{"compound": "Cr2MoO9", "space_group": "P4/mmm, no. 123", "system": "under 2.5 GPa pressure", "method": "PBEsol", "change in volume [%]": -1.141}
{"compound": "Ru2Pt", "space_group": "P6_3/mmc, no. 194", "method": "PBE", "remark": "doubtful: it includes the strain energy of another functional's geometry", "formation energy [eV per atom]": 0.04}
{"compound": "Ti2TaVC4", "space_group": "C2/m, no. 12", "system": "(001) in-plane biaxial strain of -3%", "method": "PW91", "density of states within about 0.2 eV of the Fermi level [states/eV per atom]": 0.353}
{"compound": "beta-gallium selenide", "measured": "volume 24.24 Å³/atom (diffraction)", "method": "PBE+D3(BJ)", "volume [Å³ per atom]": 24.5}
{"compound": "strontium zirconate", "space_group": "Cmcm, no. 63", "method": "HSE06@PBE", "calculated band gap [eV]": 5.46}
{"compound": "YSc5In2N8", "space_group": "R3m", "system": "+4.5% uniaxial strain along [11-20]", "method": "r²SCAN", "volume [Å³ per atom]": 12.4}
{"compound": "Ru2CoNiSi8", "space_group": "Cm", "system": "+1% uniaxial strain along [010]", "method": "PBEsol", "longest distance from Si to its first shell of neighbours [Å]": 2.834, "mean transverse strain [%]": -0.336}
{"compound": "Rb3AuO2", "space_group": "R-3c, no. 167", "method": "PBE", "volume [Å³ per atom]": 26.3}
{"compound": "BiSb", "space_group": "R3m", "system": "+4.5% biaxial strain in the (11-20) plane", "method": "PBE0", "calculated band gap [eV]": 0.00}
{"compound": "ZrPtS2Se2", "system": "two-dimensional structure, biaxial in-plane strain ε = +3.2%", "method": "HSE06@PBE", "calculated band gap [eV]": 1.39}
{"compound": "InSbPAs", "space_group": "Pmm2, no. 25", "system": "(010) in-plane biaxial strain of -1.5%", "method": "PET-OMAD-S (machine-learned potential)", "energy relative to the unstrained cell [meV/atom]": 3.971, "mean in-plane stress, positive in tension [GPa]": -2.098}
{"compound": "rutile (titanium dioxide)", "system": "(001) in-plane biaxial strain of +2.25%", "method": "GFN1-xTB (tight binding)", "energy relative to the unstrained cell [meV/atom]": 6.348, "mean in-plane stress, positive in tension [GPa]": 4.644}